DFT results

## CaAgP [P6₃/mmc]
hybrid DFT (HSE06) results
computed energy gap: 0.8 eV

## Cs₃LaCl₆ [Fm3̄m]
hybrid DFT (HSE06) results
computed energy gap: 6.1 eV

## YTi₂O₅F [Pmc2₁]
DFT (r2SCAN) results
computed energy gap: 3.4 eV

## Na₁₁Si₆As₅Te₂₂ [C2]
hybrid DFT (HSE06) results
computed energy gap: 1.7 eV

## SrCuSeF [P4/nmm]
hybrid DFT (HSE06) results
computed energy gap: 2.5 eV
experimental value: SrCuSeF (P4/nmm): band gap = 2.8 eV (film, UV-vis-NIR optical transmission)

## HfNI [Cmcm]
r2SCAN+D4 results
computed energy gap: 2.1 eV

## CdSiP2 [Pna21]
an optimally tuned hybrid with spin-orbit coupling results
computed energy gap: 2.4 eV
experimental value: CdSiP2 (I-42d): band gap = 2.2 eV

## NaAl(CO₃)₂ [R3̄]
hybrid DFT (HSE06) results
computed energy gap: 6.8 eV